Computed values

Q: What does DFT (LDA) give for Ruddlesden-Popper Ba2SnO4 [I4/mmm]?
A: The cell volume per atom is 16.0 Å³ per atom.
When Ba2SnO4 (I4/mmm) is measured, the volume is 16.17 Å³/atom (diffraction).

Task: estimate the TPSS result for AuIn2Sn2 [I4mm].
Answer: cell volume per atom 24.4 Å³ per atom

Task: estimate the DFT (PBEsol) result for PbSrHfNbO6 [F-43m] ((001) in-plane biaxial strain of -1.5%).
Answer: cell volume per atom 13.1 Å³ per atom

Task: estimate the WC result for Cd5S4Se [Cm].
Answer: cell volume per atom 25.6 Å³ per atom

Task: estimate the LAK result for InAl2N3 [P3m1].
Answer: cell volume per atom 12.3 Å³ per atom

Task: estimate the DFT (PBEsol) result for Mg3ZnO4 [Pmm2] ((010) in-plane biaxial strain of +1.5%).
Answer: cell volume per atom 11.3 Å³ per atom

Q: What does DFT (PBEsol) give for M'-YTaO4 ((001) in-plane biaxial strain of -0.8%)?
A: The cell volume per atom is 11.9 Å³ per atom.
When unstrained YTaO4 (P2/c) is measured, the volume is 12.22 Å³/atom (diffraction).

Task: estimate the EAM (force field) result for face-centered cubic Au (external pressure of 8 GPa).
Answer: cell volume per atom 16.2 Å³ per atom
In the lab, Au (Fm-3m) at ambient pressure shows a volume of 16.96 Å³/atom (diffraction).